DFT results

r²SCAN run on SmOsGe3 in I4mm finished: calculated bandgap = 0.0 eV
GGA-PBEsol run on Sn2Ge3C in P3m1, +1.2% biaxial strain in the (10-10) plane finished: average volume per atom = 23 Å³ per atom
MS-PBEl run on LiZnAsO4 in I-4 finished: hole eff. mass (directional harmonic avg.) = 3.418 m0
GGA-PBEsol run on AgHgBiF6 in P3 (remark: without LO-TO splitting) finished: top zone-centre optical mode = 382 1/cm
Stillinger-Weber (force field) run on Cd2Zn4SeS5 in P1 finished: G_Hill = 32.73 GPa, Hill-averaged Young's modulus = 85.35 GPa, frequency of the highest optical mode at Γ in the computed cell = 454.7 1/cm, enthalpy of mixing ΔH_mix from the Cc end members CdZn2Se3 and CdZn2S3 = 6.629 meV/atom, isotropic Poisson ratio (VRH) = 0.304, longitudinal acoustic velocity (polycrystalline average) = 5.043 km s⁻¹
HSEsol run on LiZrBi in P4/nmm, on the lattice of ScZrBi (remark: without LO-TO splitting) finished: top zone-centre optical mode = 253 1/cm
r²SCAN run on Zr3Se2S in R32 finished: calculated density = 6.618 g cm⁻³, average nearest-neighbor distance ⟨d_NN⟩ = 2.704 angstrom, lattice parameter a = 6.131 angstrom, lattice parameter c = 10.72 angstrom, average distance between S and its 6 nearest neighbours = 2.699 angstrom, average distance between Se and its 6 nearest neighbours = 2.723 angstrom
HSE run on V2AuCu in P4mm finished: density of states N(E) averaged over approximately E_F ± 0.2 eV = 0.694 states/eV per atom, mean Fermi velocity ⟨v_F⟩ = 3.589 10⁵ m/s
r²SCAN run on calcium oxide (remark: without LO-TO splitting) finished: top zone-centre optical mode = 284 1/cm; vs observed: highest zone-centre phonon = 311 cm⁻¹
HSE run on Ta2VN3 in P-62c finished: enthalpy of formation = -1.2 eV/atom
HISS run on BaSrIr4Ge4 in Cmmm finished: average volume per atom = 20 Å³ per atom
r²SCAN run on B1 titanium carbide finished: density of states N(E) averaged over approximately E_F ± 0.4 eV = 0.141 states/eV per atom